DFT results

As measured, Ti2O3 (R-3c) at ambient pressure has a volume of 10.44 Å³/atom (diffraction).
Task: estimate the PBE result for Ti2O3 (No. 166) (at 6 GPa).
Answer: volume per atom 17.2 Å³ per atom

Task: estimate the PBEsol result for ZnGeSi2N4 (No. 82) (at 6 GPa).
Answer: volume per atom 10.8 Å³ per atom